Computed values

crystal & space group & system & functional & remark & result & measured \\
\hline
magnesium acetylide & No. 136 & +0.8% biaxial strain in the (110) plane & MACE-MPA-0 (machine-learned potential) & - & volume per atom 13.0 Å³ per atom & - \\
MgHf2Pt2 & No. 71 & - & PBEsol & - & electron-phonon resistivity at 300 K 45.1 μΩ·cm & - \\
K2Pb2S3 & No. 12 & - & LDA & without LO-TO splitting & maximum zone-center phonon frequency (no LO-TO splitting) 257 cm⁻¹ & - \\
ZnCd3SeTe3 & No. 25 & - & PET-MAD-S 1.6 (machine-learned potential) & - & volume per atom 31.8 Å³ per atom & - \\
Na2GeN2 & No. 139 & - & HSE06 & - & computed minimum direct band gap 1.643 eV & - \\
Zn2SSe & I-42d & - & r2SCAN+rVV10 & - & ΔEf -0.92 eV/atom & - \\
barium tungstate & No. 141 & - & PBEsol & - & bulk modulus B0 58 GPa & BaWO4 (scheelite, I41/a): bulk modulus 57 GPa (powder x-ray diffraction under pressure) \\
ScPtCd & No. 107 & on the lattice of ScPtAu & TM & - & average DOS within approximately ±0.2 eV of the Fermi level 0.308 states/eV per atom; average electron speed at the Fermi level 5.432 10⁵ m/s & - \\
Ag2NiSn & No. 123 & - & PBEsol & - & average DOS within approximately ±0.2 eV of the Fermi level 0.490 states/eV per atom; average electron speed at the Fermi level 6.707 10⁵ m/s; GH 31.82 GPa; E_VRH 88.01 GPa; elastic tensor component C11 154.9 GPa; elastic tensor component C12 136.3 GPa & - \\
Sc3In2Al2N7 & R-3m & -2% biaxial strain in the (0001) plane & r2SCAN & - & volume per atom 10.5 Å³ per atom & - \\
Cu4SnSiS6 & No. 8 & -1.2% biaxial strain in the (001) plane & PET-OMat-S (machine-learned potential) & - & lowest zone-center optical phonon frequency (negative if imaginary) 58.19 cm⁻¹ & - \\
tungsten disulfide & No. 194 & on the lattice of WSe2 & LDA & - & computed energy gap 0.52 eV & unstrained WS2 (2H, P63/mmc): band gap 1.3 eV (bulk) \\
post-perovskite CaPtO3 & - & - & r2SCAN & - & unit cell dimension a 3.151 Å; unit-cell edge length b 9.911 Å; lattice parameter c 7.373 Å; mass density 8.168 g/cm3; average nearest-neighbor distance 2.087 Å; mean interatomic distance between platinum and its 6 nearest neighbouring atoms 2.042 Å & a = 3.126, b = 9.92, c = 7.351 Å (on the paper's own axes) \\
ordered Ta0.5Nb1.5Sn & No. 38 & - & LAK & - & average DOS within approximately ±0.2 eV of the Fermi level 0.372 states/eV per atom & - \\
Ta2PdSi2 & No. 71 & - & HSE06 & - & lowest zone-center optical phonon frequency (negative if imaginary) 76.38 cm⁻¹ & - \\
InAl4P4As & No. 160 & - & r2SCAN & - & unit cell dimension a 3.960 Å; lattice parameter c 48.57 Å; mass density 3.184 g/cm3; average nearest-neighbor distance 2.395 Å; shortest In nearest-neighbour distance 2.490 Å; maximum first-shell bond length around indium 2.554 Å & - \\
AlB3AsSb3 & No. 25 & - & HSE06 & - & computed energy gap 1.13 eV & - \\
TiNiCuAl & No. 216 & - & HLE17 & - & computed energy gap 0.00 eV & - \\
ZrIr2Zn & No. 123 & - & r2SCAN+SOC & - & volume per atom 15.5 Å³ per atom & - \\
ZnTlAsSe & No. 160 & - & optB88-vdW & - & volume per atom 27.9 Å³ per atom & - \\
CaTc2O8 & No. 164 & - & PET-OMat-S+D3(BJ) (machine-learned potential) & - & lowest zone-center optical phonon frequency (negative if imaginary) 81.59 cm⁻¹ & - \\
Cu4MnSe4 & No. 121 & at 16 GPa & HSE06 & - & volume per atom 16.8 Å³ per atom & - \\
SrAuSb & No. 187 & +0.8% uniaxial strain along [11-20] & r2SCAN & - & lowest zone-center optical phonon frequency (negative if imaginary) 35.04 cm⁻¹ & - \\
KH2PO3S & No. 8 & - & r2SCAN & - & volume per atom 14.2 Å³ per atom & volume 14.40 Å³/atom (293 K, diffraction) \\